First-principles data

* CuAg5Sn2 [Pm], -1.5% uniaxial strain along [001], other dimensions held: LDA calculated band gap 0.00 eV
* MnPd3Ni4 [I4/mmm]: HSE06 calculated band gap 0.00 eV
* V2Fe3Pt3 [Pmmm]: r²SCAN (remark: doubtful) calculated band gap 0.00 eV
* C16H4Cl4As4 [P-1], at 1.5 GPa: r²SCAN+D3(BJ) (remark: doubtful: it relaxed to a cell whose proportions differ from the given one's by over 8%) calculated band gap 0.00 eV
* ReW3O12 [Im-3m]: r²SCAN calculated band gap 0.00 eV
* hexagonal diamond Si [P6_3/mmc]: HISS calculated band gap 1.24 eV [experiment: band gap 1.2 eV (4-layer polytype, optical transmission)]
* PbNb2O6 [Pmma]: M06-SX calculated band gap 3.49 eV
* MnSe2 [P-3m1], spins parallel: LDA+SOC calculated band gap 0.00 eV
* Ta2Co2AlBi [I-42d]: HSE06 calculated band gap 1.39 eV
* MgLaNi2Sn2 [P-3m1]: LDA calculated band gap 0.00 eV
* KScTe2 [R-3m], on the lattice of RbScTe2: PBEsol calculated band gap 0.70 eV
* SrLiSeF [P4/nmm]: r²SCAN-L calculated band gap 3.59 eV
* Cu3NbSe4 [I-42m]: M05-2X calculated band gap 3.64 eV [experiment: Cu3NbSe4 (P-43m): band gap 2.14 eV (powder, optical absorption)]
* ZrMnIr [Imma], +1.5% biaxial strain in the (001) plane: MS-PBEl calculated band gap 0.00 eV
* La2PdZnO6 [R-3]: HSE06 calculated band gap 3.15 eV
* InMn2Rh3 [P4/mmm], -1.6% uniaxial strain along [001]: PBEsol calculated band gap 0.00 eV
* BaCuSi2 [Cmcm]: HSE06 calculated band gap 0.00 eV
* Ti2Nb6C4AsP3 [Cm]: HSE06 calculated band gap 0.00 eV
* CoAsS [Pmn2_1], started as Pmn21: PBEsol calculated band gap 0.00 eV [experiment: CoAsS (cobaltite, Pca21): band gap 0.6 eV (298 K)]
* Pd6AuCu2Sn3 [Pmmm], -1.5% biaxial strain in the (010) plane: HSE06 calculated band gap 0.00 eV
* C7H9NO2S [P1]: revM11 calculated band gap 10.42 eV
* CeSeF [P6_3/mmc]: LDA calculated band gap 0.00 eV
* Ca5O4Se [C2/m]: HSE06 calculated band gap 2.81 eV
* LaGaN2 [P3_121], -2.4% uniaxial strain along [0001]: HSE06 calculated band gap 3.93 eV
* cinnabar (HgS), +4.5% shear strain between [1-100] and [11-20]: GW (G₀W₀@r²SCAN) calculated band gap 2.73 eV [experiment: unstrained HgS (P3121): band gap 2.0 eV (red form)]
* PdS2Br6 [P-1]: HSE06 calculated band gap 2.23 eV
* V5Se2S2 [C2/m], +3.6% biaxial strain in the (001) plane: HSE06 calculated band gap 0.00 eV
* wurtzite BeO [P63mc], -1.2% uniaxial strain along [1-100]: HSE06 calculated band gap 9.69 eV [experiment: unstrained BeO (P63mc): band gap 10.6 eV]
* CrMn2Cl6 [C2/m]: B1WC calculated band gap 2.43 eV
* NiCuAsO [P4/nmm]: r²SCAN calculated band gap 0.00 eV
* MgAuBi [P6_3/mmc]: SCAN calculated band gap 0.00 eV
* Pt5Ni2 [I4/mmm], +1.5% uniaxial strain along [110], other dimensions held: HISS calculated band gap 0.00 eV